Calculated properties

- Ga2S2Se (space group No. 44), biaxial ε∥ = +2.4%, (100) plane: GGA-PBE volume 25.1 Å³ per atom
- SiPd (space group No. 119): r²SCAN volume 15.6 Å³ per atom [measured: SiPd (Pnma): volume = 14.65 Å³/atom (diffraction)]
- NaLiCu2Se2 (space group Immm): MACE-MPA-0 (machine-learned potential) volume 25.9 Å³ per atom
- ordered Ga0.25In0.75N (space group No. 156): GGA-PBE volume 15.0 Å³ per atom
- SeICl (space group No. 148): PET-MAD-S 1.6 (machine-learned potential) volume 41.5 Å³ per atom
- Rb2KAlF6 (space group No. 225): MACE-MPA-0 (machine-learned potential) volume 17.2 Å³ per atom
- ordered NaAgSe0.25S0.25Te0.5 (space group No. 107), biaxial ε∥ = +2.4%, (001) plane: PET-OMat-S+D3(BJ) (machine-learned potential) volume 22.8 Å³ per atom
- ordered Hf0.25Ti0.75O2 (space group No. 8), biaxial ε∥ = -1%, (100) plane: PET-OMAD-S (machine-learned potential) (remark: doubtful) volume 12.4 Å³ per atom
- Mg6CdS7 (space group No. 166): MACE-MPA-0 (machine-learned potential) volume 18.2 Å³ per atom
- MoRuN2 (space group No. 164): MACE-MPA-0 (machine-learned potential) (remark: doubtful: the cells may differ in a second way, such as a distortion that only some of them made, so their differences needn't come from the stated change) volume 9.7 Å³ per atom
- Ga4NPAs2 (space group No. 160): GGA-PBEsol volume 19.1 Å³ per atom
- WP2 (space group Cmc21): CHGNet 0.3.0 (machine-learned potential) volume 15.1 Å³ per atom [measured: volume = 14.64 Å³/atom (diffraction)]
- ScAlO3 (space group No. 161), uniaxial strain ε = -2.4% along [0001]: RPBE volume 10.0 Å³ per atom [measured: unstrained ScAlO3 (Pnma): volume = 9.30 Å³/atom (283 K, diffraction)]
- BAlNP (space group No. 160): DFT-LDA volume 11.2 Å³ per atom
- theta-CuGa2, biaxial ε∥ = -2.25%, (001) plane: GGA-PBEsol volume 14.6 Å³ per atom [measured: unstrained CuGa2 (P4/mmm): volume = 15.59 Å³/atom (diffraction)]
- thortveitite-type In2Si2O7, biaxial ε∥ = +1.5%, (100) plane: GGA-PBE volume 12.6 Å³ per atom [measured: unstrained In2Si2O7 (C2/m): volume = 11.89 Å³/atom (300 K, diffraction)]
- Ba3ZrTi2O9 (space group No. 38): r²SCAN volume 13.8 Å³ per atom
- SrHgPBr (space group Pmm2), +2% uniaxial strain along [001]: GGA-PBE volume 32.5 Å³ per atom
- willemite-II Si3N4, P = 20 GPa: PET-MAD-S 1.6 (machine-learned potential) volume 8.9 Å³ per atom [measured: Si3N4 (P63/m) at ambient pressure: volume = 10.40 Å³/atom (295 K, diffraction)]
- wurtzite ZnS (space group No. 186): GGA-PBE volume 20.2 Å³ per atom [measured: volume = 19.81 Å³/atom (diffraction)]
- RuV2WO10 (space group No. 31), biaxial ε∥ = +2%, (001) plane: r²SCAN volume 15.7 Å³ per atom
- PdNi3Ge2Si2 (space group No. 6): PET-OMat-S (machine-learned potential) volume 13.6 Å³ per atom
- PdCo2Ni (space group P21/m), +2% biaxial strain in the (100) plane: PET-OMat-S (machine-learned potential) volume 12.4 Å³ per atom
- SnGe3Te4 (space group Cm), -1% biaxial strain in the (001) plane: GGA-PBEsol (remark: doubtful: this method may have relaxed the cell to another structure than the given one) volume 27.0 Å³ per atom
- TaGe (space group P63/mmc): GGA-PBEsol volume 21.6 Å³ per atom
- Zr2Nb2MoC5 (space group No. 166), biaxial ε∥ = -1.5%, (11-20) plane: MACE-MPA-0 (machine-learned potential) volume 11.7 Å³ per atom
- NbCo2Ni (space group No. 123): WC volume 11.8 Å³ per atom
- KAlHf2O6 (space group No. 123): SevenNet-0 (machine-learned potential) volume 13.4 Å³ per atom
- antiperovskite Sc3InB (space group No. 221), P = 12 GPa: GGA-PBEsol volume 17.7 Å³ per atom [measured: Sc3InB (Pm-3m) at ambient pressure: volume = 18.96 Å³/atom (diffraction)]
- Se (space group No. 221), biaxial ε∥ = +2.4%, (001) plane: r²SCAN+D3(BJ) volume 22.6 Å³ per atom [measured: unstrained Se (P21/c): volume = 30.28 Å³/atom (diffraction)]
- ordered PbHf0.5Ti0.5O3 (space group No. 25): GGA-PBE volume 13.9 Å³ per atom
- Zn2CrGe2 (space group No. 44): RPBE (remark: doubtful) volume 19.4 Å³ per atom